DFT results

Task: estimate the r2SCAN meta-GGA result for Ir1 S2 (Pbcn).
Answer: density 8.50 g/cm3, energy relative to competing phases 109 meV/atom, cohesive energy of the solid 4.76 eV per atom and DOS(EF) 0.64 per eV per atom
When Ir1 S2 (Pnma) is measured, the density is 8.43 g/cm³ (300 K) and the cohesive energy is 4.77 eV per atom.

Q: What does r2SCAN meta-GGA give for Hf3 Ir3 Ta2 (P6₃/mcm)?
A: The density is 16.92 g/cm3, the cohesive energy of the solid is 7.85 eV per atom and the DOS(EF) is 0.829 per eV per atom.

Q: What does HSE06 hybrid DFT give for Ba1 Ni1 O2 (Cmcm)?
A: The calculated electronic band gap is 2.6 eV.

Q: What does r2SCAN+rVV10 give for double perovskite Cs₂NaScCl₆ (Fm3̄m)?
A: The mean atomic volume is 28 Å³ per atom.

Q: What does r2SCAN+rVV10 give for Li1 Mn1 S2 (I4₁/amd)?
A: The E_form is -1.2 eV per atom.

Q: What does r2SCAN meta-GGA give for Bi4 Cd3 K2 (Cmce)?
A: The density is 7.35 g/cm3, the energy relative to competing phases is 87 meV/atom, the cohesive energy of the solid is 1.77 eV per atom and the DOS(EF) is 0.53 per eV per atom.

Task: estimate the r2SCAN+U+rVV10 result for Cd1 I7 Mn1 W1 (C2).
Answer: calculated electronic band gap 2.2 eV

Task: estimate the r2SCAN meta-GGA result for Ag1 C2 Rb1 (P4/mmm).
Answer: mean atomic volume 27 Å³ per atom

Task: estimate the r2SCAN+rVV10 result for Cl3 Mg1 Tl1 (Pnma).
Answer: E_form -1.9 eV per atom

Task: estimate the HSE06 hybrid DFT result for Cl6 Cs2 Se1 (Fm3̄m).
Answer: calculated electronic band gap 3.3 eV

Task: estimate the r2SCAN meta-GGA result for Hg1 Mg1 Sn1 Sr1 (F4̄3m).
Answer: E_form -0.5 eV per atom

Task: estimate the r2SCANh result for tetragonal SiS₂.
Answer: net magnetic moment μ 0.0 μB per atom

Q: What does r2SCAN+U give for Cl2 Cr1 (I4₁/amd)?
A: The calculated minimum direct band gap is 1.99 eV.

Q: What does r2SCAN meta-GGA give for Mn1 Sb1 Tl1 (P4/nmm)?
A: The largest atomic magnetic moment is 4.14 μ_B, the magnetisation μ0M is 0.00 T, the Fermi-level spin polarization magnitude is 0.0 % and the energy gain of the FM state over the most stable alternative spin configuration is -241 meV per magnetic atom.

Task: estimate the r2SCAN+U result for Cs2 F4 V1 (I4/mmm).
Answer: largest atomic magnetic moment 2.27 μ_B, magnetisation μ0M 0.00 T and energy gain of the FM state over the most stable alternative spin configuration -17 meV per magnetic atom

Task: estimate the HSE06 hybrid DFT result for P2 Pt1 Si4 (Cm).
Answer: net magnetic moment μ 0.0 μB per atom

Q: What does r2SCAN meta-GGA give for Al1 La2 Lu1 O6 (R3̄)?
A: The net magnetic moment μ is 0.0 μB per atom.

Task: estimate the r2SCAN meta-GGA result for Br1 Mg2 N1 (P3̄m1).
Answer: net magnetic moment μ 0.0 μB per atom

Task: estimate the GGA-PBE result for Cl6 Na3 Y1 (R3̄).
Answer: G 8.1 GPa and elastic modulus (E) 21 GPa

Q: What does r2SCAN meta-GGA give for Li1 Mn2 O3 (Immm)?
A: The density is 4.84 g/cm3, the energy relative to competing phases is 17 meV/atom, the cohesive energy of the solid is 4.83 eV per atom and the DOS(EF) is 0.29 per eV per atom.

Q: What does r2SCAN+rVV10 give for K1 O5 Pd1 Sb1 (C2/m)?
A: The density is 4.61 g/cm3, the energy relative to competing phases is 53 meV/atom and the cohesive energy of the solid is 4.09 eV per atom.

Task: estimate the r2SCAN+rVV10 result for β-B2O3 (Cmc21).
Answer: K0 174 GPa
In the lab, B2O3 (Cmc21) shows a bulk modulus of 169.9 GPa (XRD equation of state).

Q: What does HSE06 hybrid DFT give for MoPO4 (Cmcm)?
A: The net magnetic moment μ is 0.0 μB per atom.

Q: What does r2SCAN meta-GGA give for Ca1 Cu2 O8 Pb2 Tl2 (I4/mmm)?
A: The mean atomic volume is 14 Å³ per atom.

Task: estimate the r2SCAN meta-GGA result for Al2 Ca1 La1 (P2₁/m).
Answer: mean atomic volume 26 Å³ per atom

Q: What does r2SCAN meta-GGA give for K2LaNbO5 (P4/nmm)?
A: The E_form is -2.9 eV per atom.

Q: What does r2SCAN+U give for Ni3Fe2GeO8 (R3m)?
A: The largest atomic magnetic moment is 3.94 μ_B, the magnetisation μ0M is 0.49 T and the energy gain of the FM state over the most stable alternative spin configuration is -128 meV per magnetic atom.

Q: What does r2SCANh give for O6 Pb2 W1 Zn1 (C2)?
A: The calculated minimum direct band gap is 3.97 eV and the density is 9.12 g/cm3.

Q: What does r2SCAN meta-GGA give for CuFeCr4S8 (F-43m)?
A: The E_form is -0.9 eV per atom.

Task: estimate the HSE06 hybrid DFT result for F3 O1 Ta1 (I4/m).
Answer: calculated minimum direct band gap 4.63 eV

Task: estimate the HSE06 hybrid DFT result for Cu1 Mn1 Na1 Te2 (P6̄m2).
Answer: calculated minimum direct band gap 1.65 eV

Q: What does r2SCAN meta-GGA give for Ge3 La2 Rh7 (P6̄m2)?
A: The mean atomic volume is 18 Å³ per atom.